First-principles data

Mo6PtAl (Pm-3), uniaxial strain ε = +1.5% along [111]; PBEsol; mean density of states in a window of roughly ±0.2 eV centred on EF: 0.532 states/eV per atom; E(ε) − E(0): 2.649 meV atom⁻¹; σ (uniaxial, tension positive): 3.910 GPa
HgMgSeTe (R3m); PBEsol; formation enthalpy: -0.6 eV/atom
Hf3RuN2 (Cc); PBE; ⟨dNN⟩ (Ru site, 3-fold coordination): 2.200 Å
Li4ZrTiSi2O10 (P4mm), +2.4% biaxial (001) strain at constant perpendicular cell length; PW91+U; mh* (harmonic average over directions): 1.578 m_0
RbLiTa2O6 (Amm2), biaxially strained by -3% in the (001) plane; HSE06@PBE; calculated band-gap energy: 4.4 eV
CePdGa6 (P4/mmm); SevenNet-0 (machine-learned potential); cell volume per atom: 19 Å³/atom
CoNiGeSi (Pmc21), uniaxial strain ε = -1% along [001]; PBEsol; cell volume per atom: 12 Å³/atom
YbAl2Sb2 (P-3m1); PBEsol; ρ: 6.285 g/cm³; average nearest-neighbor distance ⟨dNN⟩: 2.843 Å; a-axis length: 4.929 Å; lattice parameter c: 5.908 Å; ⟨dNN⟩ (Al site, 4-fold coordination): 2.823 Å
Ba2LaRuS6 (R-3), at a pressure of 1.5 GPa; r2SCAN (remark: doubtful); mean density of states in a window of roughly ±0.2 eV centred on EF: 0.201 states/eV per atom; spin polarisation near the Fermi level: -93.95 %
Ga4PAs2Sb (Amm2), uniaxial strain ε = +1% along [010]; PBE; a-axis length: 4.106 Å; b-axis length: 8.311 Å; lattice parameter c: 11.57 Å; ρ: 4.891 g/cm³; average nearest-neighbor distance ⟨dNN⟩: 2.470 Å; shortest Sb nearest-neighbour distance: 2.591 Å
14H-SiC (P3m1); PBE; a-axis length: 3.095 Å; lattice parameter c: 35.43 Å; ρ: 3.172 g/cm³; average nearest-neighbor distance ⟨dNN⟩: 1.895 Å; smallest separation between any silicon atom and another atom: 1.894 Å; vs experiment: a = 3.08, c = 35.277 Å (diffraction); SiC (phase not stated): density 3.2 g/cm³ (fibre)
In2GaAl3As6 (Cm); MACE-MPA-0 (machine-learned potential); cell volume per atom: 25 Å³/atom
marcasite-type RuSb2 (Pnnm), -1% biaxial strain in the (001) plane; PET-OMat-S+D3(BJ) (machine-learned potential); cell volume per atom: 21 Å³/atom; vs experiment: unstrained RuSb2 (Pnnm): volume 21.05 Å³/atom (diffraction)
Cd3F2Br2Cl2 (Fmmm); PBE (remark: doubtful); mh* (harmonic average over directions): 2.916 m_0
TiCoIrAl (Pmmm), +1% biaxial strain in the (010) plane; SevenNet-l3i5 (machine-learned potential); E(ε) − E(0): 2.400 meV atom⁻¹; mean biaxial stress (tension positive): 2.780 GPa
Cu3Al (Pmmn), biaxially strained by +1% in the (010) plane; PBE; first-shell Al bond distance (max.): 2.637 Å; strain along the (010) plane normal: -0.783 %
CdZnSi2O6 (R3); PBEsol; ρ: 5.585 g/cm³; average nearest-neighbor distance ⟨dNN⟩: 1.842 Å; a-axis length: 4.841 Å; lattice parameter c: 14.50 Å; ⟨dNN⟩ (Si site, 6-fold coordination): 1.806 Å
ScGa3Al4N8 (Cm); LDA (remark: doubtful: it includes the strain energy of another functional's geometry); formation enthalpy: -1.4 eV/atom
GeHfO3 (Amm2); r2SCAN; mh* (harmonic average over directions): 0.831 m_0
delta1-MoN; PET-MAD-S 1.6 (machine-learned potential); cell volume per atom: 10 Å³/atom; vs experiment: MoN (P63mc): volume 10.01 Å³/atom (diffraction)
CaV2O6 (C2/m), at a pressure of 6 GPa; PBE; mh* (harmonic average over directions): 1.985 m_0
YLuScAlO6 (R3); WC (remark: doubtful); mh* (harmonic average over directions): 1.880 m_0
TiNi (P4/nmm), +1% biaxial strain in the (001) plane; LDA; cell volume per atom: 13 Å³/atom; vs experiment: unstrained TiNi (P21/m): volume 13.69 Å³/atom (diffraction)
MnCr2Se4 (C2/m); PBEsol; formation enthalpy: -0.5 eV/atom
rock-salt CdS (Fm-3m), +4.5% biaxial strain in the (001) plane, other dimensions held; PBEsol (remark: without LO-TO splitting); highest optical phonon frequency at Γ: 150 1/cm; vs experiment: CdS (F-43m): highest zone-centre phonon 246 cm⁻¹ (film, 4.1 nm, 100 K, in situ resonant Raman)
GaAs; optB88-vdW (remark: doubtful: the gap is so narrow that the bands may be crossed or inverted); calculated lowest direct band-gap energy E_dir: 0.026 eV; vs experiment: band gap 1.42 eV (300 K, bulk)
CaMgH4 (P21/m); GW (G₀W₀@PBEsol); calculated lowest direct band-gap energy E_dir: 4.904 eV
CdHgBr4, sheet, +1.6% uniaxial strain in its plane, at right angles to a shortest lattice vector; PBE; electron affinity: 4.9 eV
Ga4TeSe2S (R3m), uniaxial strain ε = -2.25% along [11-20]; PBE+D3(BJ); mean transverse strain ε_trans: 0.525 %
CuAu-I ordered In0.5Ga0.5As; PBE+D3(BJ); softest optical mode frequency at q = 0 (negative if unstable): 54.93 1/cm
Sr2ScTaO6 (C2/c); PBEsol; softest optical mode frequency at q = 0 (negative if unstable): -63.37 1/cm
CsCl-type RuSi (Pm-3m), at a pressure of 4.5 GPa; PBE; vt (polycrystal): 3.678 km s⁻¹; θD from elastic constants: 528.9 K